| Compound | Symmetry | Case | Method | Result | experiment |
|---|---|---|---|---|---|
| InSnBi | Pnma | - | r2SCAN+rVV10, from the optical spectrum | Drude plasma frequency 6.13 eV | - |
| triclinic LiMoS₂ | P1̄, #2 | element: S, site: S4 | BSE on r2SCAN | energy of the first S K-edge peak below the conduction band minimum (BSE) -0.4 eV; X-ray linear dichroism (XLD) at the sulfur K edge 0.16 Mb | - |
| monoclinic Bi₂NiMnO₆ | C2/c, #15 | - | r2SCAN+U | magnetization M 0.50 μB per atom | Bi2NiMnO6 (monoclinic rock-salt ordered double perovskite, C2): saturation moment per atom = 0.41 μB (ceramic, 5 K, SQUID magnetometry) |
| AgGaGeSe4 | I-4 | - | r2SCANh | calculated bandgap 2.24 eV | Ag0.5Ga0.5Ge0.5Se2 (alloy, I-42d): band gap = 1.85 eV (optical absorption) |
| tetragonal CdZnSi₂P₄ | I4̄, #82 | temperature: 300, grain: 20, mass of: Si, mass: 89.0 | Boltzmann equation in r2SCAN, with Si's mass set to 89 | share of κ_lat due to interband phonon tunnelling at 300 K (r2SCAN, Boltzmann equation, mass substitution on one element) 0.32 %; Γ_4ph/Γ_total of heat-carrying phonons at 300 K (r2SCAN, BTE, mass of one element changed) 8.2 %; mean free path above which phonons carry half of the heat at 300 K (Boltzmann transport equation, r²SCAN, altered mass for one element) 423.8 nm; a-axis lattice thermal conductivity κ_lat at 300 K with mass substitution on one element (r2SCAN, phonon BTE) 22.42 W/(m·K); r2SCAN lattice thermal conductivity κ_lat in the b direction at 300 K from the Boltzmann transport equation with one element's mass altered 22.42 W/(m·K); c-axis lattice thermal conductivity at 300 K from the Boltzmann transport equation in r2SCAN with the atomic mass of one element altered 23.04 W/(m·K) | - |
| triclinic K₂GeSe₃ | P1̄, #2 | - | HSE06 | phonon thermal conductivity in the direction of highest conductivity at 300 K from HSE06 Boltzmann transport calculations 0.50 W/(m·K) | - |
| cubic La₃SnN | Pm3̄m, #221 | - | Eliashberg theory (on r2SCAN's linear response, with PBEsol's spin-orbit correction) | coherence length ξ of the defect-free superconductor from r2SCAN, with any correction for spin-orbit interaction 238 nm; product λ⟨ω²⟩ of EPC constant and mean square phonon frequency in r2SCAN, with any SOC correction 171 meV²; α²F-weighted log-average phonon energy from r2SCAN, including any correction for SOC 11.4 meV | - |
| tetragonal LiPN₂ | I4̄2d, #122 | - | r2SCANh | calculated smallest direct band-gap energy Eg,dir 6.01 eV; mass density 2.97 g/cc; signed distance to the hull of all other phases (positive above) -215 meV per atom | - |